{"compound": "NiSiTe", "space_group": "P21/c", "method": "r2SCAN", "atomic volume [A^3/atom]": 18.0}
{"compound": "KCr(SO4)2", "space_group": "P-3", "method": "r2SCAN+U", "remark": "the magnetic order is undecided", "magnetic moment [μ_B/atom]": 0.25, "experiment": "saturation moment per atom = 0.25 μB (powder, 1.8 K, magnetisation against field)"}
{"compound": "NbMo3Be3", "space_group": "P-6m2", "method": "r2SCAN+rVV10", "E_f [eV atom⁻¹]": -0.03}
{"compound": "CsMnFeF6", "space_group": "P41", "method": "r2SCAN", "atomic volume [A^3/atom]": 16.1}